| compound | symmetry | case | functional | remark | result | measured |
|---|---|---|---|---|---|---|
| MnCoNiGe | F-43m | - | r2SCAN | - | density of states within about 0.2 eV of the Fermi energy 0.261 states/eV per atom; Fermi velocity averaged over the Fermi surface 6.327 10⁵ m/s; spin polarisation near the Fermi level 27.22 %; largest atomic spin magnetic moment 3.726 Bohr magnetons | - |
| PtPdGeSi | P21/m | -1% biaxial strain in the (001) plane | PBE | - | lattice parameter a 5.686 Å; b 3.577 Å; c lattice constant 6.246 Å; density ρ 10.52 g/cc; avg. NN distance rNN 2.463 Å; shortest Ge–X distance (X in the first shell) 2.546 Å | - |
| La4Ni3O10 | I4/mmm | +1% uniaxial strain along [001] | PBEsol | doubtful | net spin moment 0.01 Bohr magnetons per atom | - |
| Ge2TeSe | - | two-dimensional (2D) nanosheet, uniaxial strain εxx = +1%, x ∥ shortest lattice vector | LDA | - | electron band mass 0.12 m_0 | - |
| W3HfSe8 | P1, #1 | - | PBE | doubtful: it includes the strain energy of another functional's geometry | formation enthalpy -0.24 eV atom⁻¹ | - |
| AgCo | P63/mmc, #194 | - | LDA | - | theoretical electronic band gap 0.00 eV | - |
| c-hafnium oxide | - | under an applied pressure of 6 GPa | PBE | - | directionally averaged hole effective mass (harmonic mean) 0.732 m_0 | - |
| Re2S3Te | Imm2 | - | LDA | - | density of states within about 0.4 eV of the Fermi energy 0.480 states/eV per atom | - |
| NiPtCoFe | Pmmm, #47 | under uniaxial strain of -2% in the [010] direction | LDA | - | density of states within about 0.2 eV of the Fermi energy 0.764 states/eV per atom; spin polarisation near the Fermi level -29.48 %; largest atomic spin magnetic moment 2.788 Bohr magnetons; E_strain 2.616 meV atom⁻¹; uniaxial stress (tension positive) -3.441 GPa | - |
| MoZrTi2C4 | C2/m, #12 | (001) in-plane biaxial strain of +2.25% | PET-OMat-S (machine-learned potential) | - | mean atomic volume 11.2 Å^3/atom | - |
| Al2RhLi | Fm-3m, #225 | - | SCAN | - | theoretical electronic band gap 0.00 eV | - |
| Ru2NbVN4 | Cm | +2.4% biaxial strain in the (001) plane, other dimensions held | r2SCAN | - | density of states within about 0.2 eV of the Fermi energy 0.525 states/eV per atom; E_strain 22.52 meV atom⁻¹; average in-plane stress (σxx + σyy)/2 (tensile > 0) 13.85 GPa | - |
| rutile (titanium dioxide) | - | - | LDA | without LO-TO splitting | highest Γ-point phonon frequency 816 cm-1 | highest zone-centre phonon = 826 cm⁻¹ (rutile, single crystal, B2g mode) |
| Hf2SrBaO6 | P4/mmm, #123 | - | HSE06 | - | theoretical Eg (direct) 5.522 eV | - |
| Al2TiYO6 | I-42m, #121 | at the lattice parameters of YLuAl2O6 | PBE | - | avg. NN distance rNN 1.968 Å; Ti-site bond length averaged over the 4 nearest neighbours 2.149 Å | - |
| Ga4AsSb3 | Amm2, #38 | - | PBE | doubtful: it includes the strain energy of another functional's geometry | formation enthalpy -0.18 eV atom⁻¹ | - |
| CuAu-type IrNb | - | - | PBEsol | - | density of states within about 0.2 eV of the Fermi energy 0.807 states/eV per atom; Fermi velocity averaged over the Fermi surface 6.231 10⁵ m/s; intraband plasma frequency ωp (isotropic average) 7.934 eV; basal-plane Drude plasma energy ħω_p 7.981 eV; c-axis Drude plasma frequency 7.840 eV; direction-averaged ρλ 5.730 10⁻¹⁶ Ω m² | - |
| zinc blende aluminum nitride | - | (001) in-plane biaxial strain of -1.6% | PBEsol | - | mean atomic volume 10.3 Å^3/atom | unstrained AlN (P63mc): volume = 10.43 Å³/atom (diffraction) |
| FeGd3Si3 | C2/m, #12 | - | PBE+U | - | theoretical Eg sampled on the k-grid (possibly larger than the full-zone gap, set to 0 when less than 0.1 eV) 0.00 eV | - |
| ZnMg3O4 | R-3m, #166 | - | LDA | - | ΔE (vs. P3m1 phase) -88.32 meV atom⁻¹ | - |
| NiFe3Li4O8 | R-3m, #166 | (0001) in-plane biaxial strain of -3.6% | PBE | - | theoretical electronic band gap 0.00 eV | - |
| Au2BrI | Amm2, #38 | (010) in-plane biaxial strain of +2% | r²SCAN+rVV10 | - | electronic density of states at the Fermi level N(EF) 0.076 states/eV per atom | - |
| TiPbCSn | P3m1 | at 1 GPa | MACE-MPA-0 (machine-learned potential) | - | mean atomic volume 21.1 Å^3/atom | - |
| Cr4S3OBr4 | - | two-dimensional (2D) nanosheet, biaxial in-plane strain ε = +2% | PBE+U | - | theoretical electronic band gap 1.01 eV | - |
| Ti2IrRuSi4 | Pm | - | PET-OMat-S (machine-learned potential) | - | formation enthalpy -0.51 eV atom⁻¹ | - |
| InGa5N6 | P3m1 | +1.5% biaxial strain in the (0001) plane | PET-OMat-S (machine-learned potential) | - | mean atomic volume 12.7 Å^3/atom | - |
| CoFe | C2/m | - | PBE | - | lattice parameter a 9.018 Å; b 2.827 Å; c lattice constant 8.071 Å; density ρ 8.319 g/cc; avg. NN distance rNN 2.443 Å; conventional-cell β 117.0 ° | CoFe (wairauite, Pm-3m): density = 8.2 g/cm³ |
| NiPtGd2P2 | Pmc21, #26 | - | PBE+U | - | net spin moment 2.40 Bohr magnetons per atom | - |
| GeSi7 | R3 | - | GFN1-xTB (tight binding) | - | mean atomic volume 20.5 Å^3/atom | - |
| CoPtPdNi | Cmmm | +1% uniaxial strain along [001] | PBE | - | distance from Pd to its farthest first-shell neighbor 2.804 Å; ⟨ε⊥⟩ -0.300 % | - |
| tetragonal lead titanate | - | +1.6% biaxial strain parallel to (110), zero out-of-plane strain | PET-MAD-S 1.6 (machine-learned potential) | - | E_strain 4.085 meV atom⁻¹; average in-plane stress (σxx + σyy)/2 (tensile > 0) 3.014 GPa | - |
| Nb2HfPb3O9 | Cmmm, #65 | - | r2SCAN | - | distance from Hf to its farthest first-shell neighbor 2.068 Å | - |